Computed values

* MgC2 [P42/mnm]: DD-RSH-CAM calculated energy gap 4.8 eV
* RuTi4Zn [P4/mmm]: r2SCAN atomic volume 16 A^3/atom
* ordered Sn0.3125Ge0.625Si0.0625 [P3m1]: GFN1-xTB (tight binding) atomic volume 27 A^3/atom
* Pb3Se2Sn2Te3 [C2/m]: PET-OMat-S (machine-learned potential) atomic volume 32 A^3/atom
* As2NiSrTi [I-4m2]: r2SCAN formation enthalpy -1.0 eV per atom
* PoSZr [Pnma], uniaxial strain ∥ [100]: +2%: PET-MAD-S 1.6+D3(BJ) (machine-learned potential) atomic volume 28 A^3/atom
* AgBi2Sb [Pmmm]: BEEF-vdW atomic volume 31 A^3/atom
* Nb3TiGe2Sn2 [P3m1]: PBEsol electronic density of states near the Fermi level (within about 0.2 eV) 0.488 states/eV per atom, G_VRH 52.67 GPa, modulus of elasticity (Hill average) 139.2 GPa, C11 158.7 GPa, C12 105.1 GPa, C13 117.5 GPa
* ordered ZnS0.25Te0.75 [R3m]: Stillinger-Weber (force field) G_VRH 28.85 GPa, modulus of elasticity (Hill average) 76.67 GPa, C11 128.1 GPa, C12 63.07 GPa, C13 47.76 GPa, C33 105.5 GPa
* ordered Sn1.5Ge1.5Cl8 [P1], uniaxial strain ∥ [100]: +4.5%: r²SCAN+rVV10 atomic volume 27 A^3/atom
* Au4NiPt5 [P4/mmm]: r2SCAN net spin moment 0.2 μB/atom
* O2Si [Cc], biaxially strained by +0.75% in the (001) plane: HSE06 lattice constant a 5.137 Å, unit cell dimension b 8.843 Å, unit cell dimension c 8.384 Å, density ρ 2.096 g/cc, average nearest-neighbor distance ⟨d_NN⟩ 1.606 Å, shortest center-to-vertex distance in the O coordination polyhedron 1.603 Å; vs observed: O2Si (Cc): a = 18.49, b = 4.991 Å (single crystal, single-crystal X-ray diffraction, on the paper's own axes); unstrained O2Si (tridymite, Cc): density = 2.3 g/cm³
* Ga3Mn2 [P-3m1], biaxially strained by -2.4% in the (0001) plane: MS2 net spin moment 0.7 μB/atom
* Ag2CuN [C2/m], at the lattice parameters of CuAg2O: PBEsol+DMFT largest screened d-shell local moment in the paramagnetic phase 0.012 μB, instantaneous d-shell moment (maximum over sites) 0.543 μB, quasiparticle mass renormalization 1.015
* CdS4Sc2 thiospinel: revTPSS calculated energy gap 1.1 eV; vs observed: optical gap = 2.3 eV (spinel, optical absorption)
* Co2Nb [I41/amd]: SOGGA (remark: doubtful: it includes the strain energy of another functional's geometry) formation enthalpy -0.2 eV per atom; vs observed: Co2Nb (Fd-3m): formation enthalpy = -13.7 kcal/mol, or -0.198 eV/atom (298 K)
* TaRhCoPt [Pmmm], -1% uniaxial strain along [001]: r2SCAN net spin moment 0.2 μB/atom
* AuCd4In2Ir [P-6m2]: PET-MAD-S 1.6 (machine-learned potential) atomic volume 21 A^3/atom
* As2Ga2In5P5 [Imm2]: SevenNet-0+D3(BJ) (machine-learned potential) formation enthalpy -0.2 eV per atom
* Y2W [I4/mmm], at 8 GPa: HSE03 calculated energy gap 0.0 eV
* Mg4Se5TeZn2 [P3m1]: HSE06 calculated minimum direct band gap 1.879 eV
* KDyTe2 [R-3m]: PBEsol net spin moment 1.2 μB/atom
* NpP [Fm-3m]: HSE06 electronic density of states near the Fermi level (within about 0.2 eV) 0.610 states/eV per atom, spin polarization around the Fermi energy 61.39 %, maximum spin magnetic moment on a single atom 3.293 μB; vs observed: ordered moment = 2.2 μB (for Np)
* As4BeGe2Hg [Aem2]: r2SCAN formation enthalpy -0.1 eV per atom
* RhAu8 [I4/mmm], -3% uniaxial strain along [001]: r2SCAN mean transverse strain ε_trans 1.467 %
* SrNi2P2 [I4/mmm], -1.2% biaxial strain in the (110) plane: r2SCAN electronic density of states near the Fermi level (within about 0.2 eV) 0.589 states/eV per atom, energy difference ΔE with respect to the unstrained lattice 1.712 meV atom⁻¹, mean in-plane stress σ_∥ (positive = tensile) -1.354 GPa
* PtSnU [P-62m], uniaxial strain ∥ [1-100]: +1%: PBEsol electronic density of states near the Fermi level (within about 0.2 eV) 2.446 states/eV per atom, spin polarization around the Fermi energy 73.23 %, maximum spin magnetic moment on a single atom 2.235 μB, energy difference ΔE with respect to the unstrained lattice 0.594 meV atom⁻¹, stress along the uniaxial loading direction (positive for tension) 0.665 GPa
* Mn5Pt [C2/m]: PBEsol (remark: doubtful) atomic volume 12 A^3/atom
* CuO6Sn2Zn [R3]: MACE-MPA-0 (machine-learned potential) lowest optical-branch frequency at the BZ center (negative for an imaginary mode) 104.2 cm-1
* In2PdRh [P4/mmm], initial space group P4/mmm, form 2: r2SCAN electronic density of states near the Fermi level (within about 0.2 eV) 0.475 states/eV per atom, average Fermi velocity 5.329 10⁵ m/s, G_VRH 37.48 GPa, modulus of elasticity (Hill average) 103.8 GPa, C11 179.3 GPa, C12 131.3 GPa
* Y6Ru4ZnCd [P4/mmm]: r2SCAN calculated energy gap 0.0 eV
* Rh5Co [P-3m1], -0.5% biaxial strain in the (0001) plane: HSE06 calculated energy gap 0.0 eV